First-principles data

| formula | space group | case | method | remark | result | observed |
|---|---|---|---|---|---|---|
| TlNO2 | P3121 | +1.2% biaxial strain in the (0001) plane | RS-DDH | - | computed band gap 3.90 eV | - |
| AuCu3 | P4/nmm | - | WC | - | volume 13.0 Å³/atom | AuCu3 (Pm-3m): volume 13.08 Å³/atom (diffraction) |
| CsCl-type cesium bromide | Pm-3m | -2.4% equibiaxial strain in (110), other strain components zero | GW (G0W0@r2SCAN) | - | computed smallest direct gap 7.097 eV | unstrained CsBr (Pm-3m): band gap 7.3 eV |
| AuNi2Sn3 | P63/mmc | - | MS2 | doubtful: it includes the strain energy of another functional's geometry | formation energy -0.31 eV/atom | - |